DFT results

1. trigonal GaAlSb₂ (P3m1): LDA volume 28.1 Å³/atom
2. PbCdS2 (R3m): RPBE calculated band gap 1.56 eV
3. rhombohedral NbSiCSn (R3m): r²SCAN+rVV10 volume 16.7 Å³/atom
4. cubic LaAlO3 (Pm-3m), +1.6% biaxial strain in the (001) plane: PW91 mean electron mass 0.56 m_e
5. monoclinic PtAg₂NiSi₄ (Pm): MACE-MPA-0 (machine-learned potential) volume 17.1 Å³/atom
6. Hf3Zr2O10 (I4/mmm), -1.5% biaxial strain in the (001) plane: PBEsol calculated band gap 3.28 eV
7. hexagonal Mg₃Au (P6₃/mmc), under biaxial strain of -0.8% in the (0001) plane: PBE lattice constant a 4.669 Å, lattice constant c 8.560 Å, density 5.547 g/cm³, mean distance to the nearest neighbour 2.747 Å, shortest distance from Mg to its first shell of neighbours 2.695 Å, longest distance from Mg to its first shell of neighbours 3.075 Å; vs experiment: unstrained Mg3Au (DO_18, P63/mmc): a = 4.63, c = 8.44 Å
8. CuAu-ordered InGaSb2 (P-4m2): SevenNet-l3i5+D3(BJ) (machine-learned potential) volume 31.5 Å³/atom
9. NbMoS₃Se, two-dimensional structure, uniaxial ε = +1.5% along the shortest lattice translation: PBE lattice constant a 3.363 Å, lattice constant b 5.715 Å, mean distance to the nearest neighbour 2.452 Å, height between the outermost atoms 3.255 Å, shortest distance from Nb to its first shell of neighbours 2.467 Å, longest distance from Nb to its first shell of neighbours 2.618 Å
10. monoclinic In₂GaAsSb₂ (Pm): PET-MAD-S 1.6 (machine-learned potential) lowest optical phonon at the zone centre (negative if imaginary) 35.82 cm⁻¹
11. monoclinic BiSbSe₃ (Cm): PBE+D3(BJ) density 7.037 g/cm³, mean distance to the nearest neighbour 2.718 Å, lattice constant a 14.62 Å, lattice constant b 4.003 Å, lattice constant c 9.180 Å, β of the conventional cell 93.89 °
12. monoclinic YAlO₃ (yttrium orthoaluminate) (Cc): PBE volume 15.1 Å³/atom; vs experiment: YAlO3 (P63/mmc): volume 12.34 Å³/atom (diffraction)
13. orthorhombic TiGe₂O₆ (C222), under an applied pressure of 7.5 GPa: LDA calculated band gap 4.17 eV
14. orthorhombic ZrWC₂ (Pmm2), [001] axis strained by -3%, remaining dimensions unchanged: LDA density of states within about 0.2 eV of the Fermi level 0.691 states/eV per atom, mean Fermi velocity 3.246 10⁵ m/s, energy relative to the unstrained cell 15.32 meV/atom, uniaxial stress, positive in tension -15.27 GPa
15. orthorhombic Ge₄Si (Imma), under biaxial strain of -2.25% in the (010) plane: PBE (remark: doubtful: so small a gap may close between the k-points) calculated band gap 0.08 eV; vs experiment: unstrained Ge0.8Si0.2 (diamond, random alloy, Fd-3m): band gap 0.85 eV (300 K)
16. orthorhombic AlB₃N₄ (Imm2): LDA (remark: doubtful) hole mass (harmonic mean over directions) 1.149 m_e
17. tetragonal In₅P₄As (I4̄m2): PBE lattice constant a 4.249 Å, lattice constant c 29.98 Å, density 4.744 g/cm³, mean distance to the nearest neighbour 2.594 Å, shortest distance from In to its first shell of neighbours 2.587 Å, longest distance from In to its first shell of neighbours 2.651 Å
18. orthorhombic zinc monoantimonide (Pbca), under an applied pressure of 8 GPa: PBEsol calculated band gap 0.00 eV; vs experiment: ZnSb (orthorhombic, Pbca) at ambient pressure: band gap 0.56 eV (0 K)
19. NbWSi4 (Amm2): r²SCAN volume 14.3 Å³/atom
20. monoclinic HfPtP₂Cl₂ (P2/m): PBEsol density of states within about 0.2 eV of the Fermi level 0.276 states/eV per atom
21. hexagonal WZrS₄ (P6̄m2): LDA lowest optical phonon at the zone centre (negative if imaginary) 25.04 cm⁻¹
22. W4SSe7 (P3m1): GFN1-xTB (tight binding) calculated smallest direct gap 1.383 eV
23. beta-gallium(III) oxide, under biaxial strain of -1% in the (100) plane: GFN1-xTB (tight binding) volume 11.1 Å³/atom; vs experiment: unstrained Ga2O3 (C2/m): volume 10.44 Å³/atom (273 K, diffraction)
24. monoclinic Ge₃Sn₃Si₂ (Cm): vdW-DF2 volume 32.1 Å³/atom